tetragonal Ag₂RaGeS₄ (space group No. 121) | r2SCAN+rVV10 | volume: 24.0 Å³/atom
hexagonal Sr₃BO₃As (space group No. 194) | r2SCAN | volume: 19.6 Å³/atom
orthorhombic InCa₃Li (space group No. 63) | r2SCAN | volume: 31.7 Å³/atom
hexagonal Ni₃Li₅N₃ (space group No. 189) | r2SCAN | volume: 11.4 Å³/atom
rhombohedral Al₁₀CdO₁₆ (space group No. 160) | r2SCAN | volume: 9.6 Å³/atom
Ca3SnSe4 (space group R-3m) | optB86b-vdW | volume: 26.3 Å³/atom
AgCuAl2Te4 (space group I-4) | r2SCAN+rVV10 | volume: 28.6 Å³/atom
orthorhombic MnVB₃ (space group No. 63) | r2SCAN | volume: 8.0 Å³/atom
orthorhombic NbCu₃Te₂Se₂ (space group No. 35) | r2SCAN | volume: 24.6 Å³/atom
tetragonal SnHfSc (space group No. 129) | r2SCAN | volume: 23.3 Å³/atom
tetragonal CaGeO₃ (space group No. 88) | HSE06 | volume: 12.2 Å³/atom; vs measured: CaGeO3 (Pnma): volume 10.32 Å³/atom (diffraction)
Lu3Mn3Ga2Si (space group P-62m) | r2SCAN | volume: 18.8 Å³/atom; vs measured: volume 18.78 Å³/atom (diffraction)